DFT results

Formula  Space group  System  Theory  Result  observed
Mg5S4Te  I-4m2  -  DFT (r2SCAN)  computed smallest direct gap 2.546 eV  -
Ti2ZrMo2  R-3m  -  EAM (force field)  volume 17.5 Å³ per atom  -
SrLa2  I4/mmm  -  WC  resistivity times mean free path, ρλ (in the basal plane) 15.60 10⁻¹⁶ Ω m²; resistivity times mean free path, ρλ (along c) 46.43 10⁻¹⁶ Ω m²  -
Al5C3N  P6_3mc  under biaxial strain of -3% in the (10-10) plane  evGW0@r2SCAN  computed band gap 1.25 eV  unstrained Al5C3N (alloy, P63/mmc): band gap 2.2 eV
GeSn3O8  Pmmm  -  DFT (r2SCAN)  density 6.747 g/cm³; mean distance to the nearest neighbour 1.989 Å; lattice constant a 3.126 Å; lattice constant b 6.587 Å; lattice constant c 6.654 Å; mean distance from the Ge site to its 6 nearest neighbours 1.961 Å  -
SrCu2Si  P63/mmc  -  PET-MAD-S 1.6 (machine-learned potential)  elastic constant C44 18.52 GPa; Poisson's ratio (Hill average) 0.274; longitudinal speed of sound in a polycrystal 4.881 km/s; transverse speed of sound in a polycrystal 2.725 km/s; elastic Debye temperature 334.5 K  -
AlBAs2  P-4m2  +0.5% biaxial strain in the (001) plane  mBJ+SOC  computed band gap 1.21 eV  -
CaO2  Cmcm  +1.5% biaxial strain in the (001) plane  GLLB-SC  computed band gap 5.20 eV  -